Calculated properties

At the HSE level, SnSiO4 (space group Cmmm) shows a calculated band gap of 4.2 eV.

At the GAM level, TaNbAu8Ag2 (space group P4/mmm) (1 + 1 superlattice) shows a ΔE_f of 0.0 eV per atom.

At the MACE-MPA-0 (machine-learned potential) level, In2AsP (space group #123) (1:1 superlattice) shows a bulk modulus of 71 GPa.

According to GGA-PBEsol, WFePt2 (space group #123) has a ΔE_f of -0.2 eV per atom.

According to PBEsol+DMFT, TaNbMn2Ni4 (space group #123) (1:1 superlattice) has a largest screened d-shell local moment in the paramagnetic phase of 2.158 μB and a largest instantaneous d-shell moment m_inst of 2.767 μB.

At the EAM (force field) level, Co2PdNi3 (space group #156) shows a Voigt–Reuss–Hill shear modulus of 64.01 GPa, a Young's modulus E in the Hill approximation of 170.6 GPa, an elastic constant C11 of 276.9 GPa, an elastic constant C12 of 126.6 GPa, an elastic constant C13 of 107.1 GPa and an elastic constant C33 of 294.6 GPa.

At the HSEsol level, dimolybdenum carbide (Mo2C) (space group #164) shows an elastic constant C33 of 556.6 GPa, an elastic constant C44 of 164.5 GPa, a Poisson's ratio (Hill) of 0.263, a v_L (polycrystal) of 7.717 km/s, an isotropic aggregate V_S of 4.374 km/s and a Debye temperature from elastic wave velocities of 631.5 K. As measured, Mo2C (Pbcn) has a Poisson's ratio of 0.264 (ultrasonic pulse-echo), a longitudinal speed of sound of 6.906 km/s (polycrystal, ultrasonic pulse-echo) and a transverse speed of sound of 3.905 km/s (polycrystal, ultrasonic pulse-echo). As measured, Mo2C (α, orthorhombic, Pbcn) has a Debye temperature of 473 K (calorimetric, counted per Mo atom only; nominal composition Mo0.65C0.35).

According to PET-MAD-S 1.6 (machine-learned potential), HfNbSi2C4 (space group #6) (1:1 superlattice) has a ΔE_f of -0.2 eV per atom.

According to HSE12s, ThSi2-type YSi2 (space group I41/amd) has a calculated band gap of 0.0 eV. In experiments on YSi2 (phase not stated), the band gap is 0 eV (metallic, no gap).

At the SevenNet-l3i5 (machine-learned potential) level, Cu3Ag3Al2 (space group #11) (2:2 superlattice) shows a bulk modulus of 112 GPa.

According to LDA, NbPd (space group #129) has a density of states N(E) averaged over approximately E_F ± 0.4 eV of 0.788 states/eV per atom.

At the PBEsol+DMFT level, LuNi2Sb (space group #194) shows a largest screened d-shell local moment in the paramagnetic phase of 0.079 μB, a largest instantaneous d-shell moment m_inst of 0.970 μB and a QP mass enhancement of 1.280.

According to r²SCAN, BaAg2SbAs (space group I4mm) (1 + 1 superlattice) has a density of states N(E) averaged over approximately E_F ± 0.4 eV of 0.342 states/eV per atom.

At the r²SCAN level, CsRbCaMgSb2 (space group #6) (2:2 superlattice) shows a volume of 39 Å³/atom.

According to HSE, SiGeO4 (space group #17) (2:2 superlattice) has a hole effective mass (harmonic mean over directions) of 3.093 mₑ.

According to GGA-PBEsol, Y6AsPTe4 (space group P21/m) (2 + 2 superlattice) has a calculated band gap of 0.0 eV.

According to mBEEF, RaN2 (space group #15) (remark: doubtful: it includes the strain energy of another functional's geometry) has a ΔE_f of -0.5 eV per atom.

At the rSCAN level, Cr4AlGa (space group #123) (1:1 superlattice) (remark: doubtful: it includes the strain energy of another functional's geometry) shows a ΔE_f of 0.2 eV per atom.

According to r²SCAN, HfBi2 (space group #129) has a density of states N(E) averaged over approximately E_F ± 0.4 eV of 0.363 states/eV per atom, a Voigt–Reuss–Hill shear modulus of 34.12 GPa, a Young's modulus E in the Hill approximation of 89.51 GPa, an elastic constant C11 of 115.6 GPa, an elastic constant C12 of 82.19 GPa and an elastic constant C13 of 41.21 GPa.

According to rev-vdW-DF2, a two-dimensional (2D) nanosheet of zinc metastannate (ZnSnO3) has a calculated band gap of 0.0 eV.

According to r²SCAN, InSn (space group #164) (4:4 superlattice) has a mass density of 7.269 g/cc, an average distance between In and its 12 nearest neighbours of 3.342 angstrom and an average distance between Sn and its 12 nearest neighbours of 3.366 angstrom.

According to GGA-PBEsol, Cr2Co2SiGe (space group #164) (4:4 superlattice) has a density of states N(E) averaged over approximately E_F ± 0.4 eV of 1.086 states/eV per atom, a spin polarization ratio near the Fermi energy of 24.70 % and a max. atomic spin moment m_s of 1.695 μB.

According to TM, ZrTiNi4 (space group #65) (remark: doubtful: it includes the strain energy of another functional's geometry) has a ΔE_f of -0.3 eV per atom.

According to mTASK, a sheet of SnGeTe2 (two layers, turned 180°, Sn over a deeper Te) (remark: doubtful: the gap is so narrow that the bands may be crossed or inverted) has a calculated direct band gap of 0.515 eV.